Calculated properties

crystal	symmetry	functional	theoretical band gap Eg [eV]	lab value
Bi2Ca2KCs	No. 31	hybrid DFT (HSE06)	1.47	-
SnHfBa2O6	No. 139	hybrid DFT (HSE06)	5.49	-
RhAgF4	No. 65	hybrid DFT (HSE06)	2.75	-
SiHS	No. 148	hybrid DFT (HSE06)	4.12	-
monoclinic disilver carbonate	-	hybrid DFT (HSE06)	1.90	band gap 2.5 eV (monoclinic)
AgAsTeO6	No. 149	DFT (r2SCAN)	0.88	-
YNaCs2I6	No. 225	HSE06+D3	4.13	YNaCs2I6 (P21/c): optical gap 3.65 eV (powder, diffuse reflectance)
vacancy-ordered double perovskite dipotassium hexachloropalladate	-	evGW0	3.46	-
SnYK	No. 62	hybrid DFT (HSE06)	1.07	-
MnKCl4	No. 148	r2SCAN+U	1.25	-
HgBaSe2	No. 205	r2SCAN+rVV10	2.57	HgBaSe2 (Pmc21): band gap 1.56 eV (optical diffuse reflectance spectroscopy)
hexagonal zinc telluride	No. 186	HSE06 with spin-orbit coupling	2.03	ZnTe (P63mc): band gap 2.3 eV (nanostructure, micro-photoluminescence of single nanowires at room temperature)
TaBaS3	No. 194	hybrid DFT (HSE06)	0.00	-
PbBaTl2Se4	No. 23	hybrid DFT (HSE06)	1.04	-
Cs2ScSbTe4	P2/m	hybrid DFT (HSE06)	1.66	-
Bi3Ba4KO	No. 140	hybrid DFT (HSE06)	1.34	-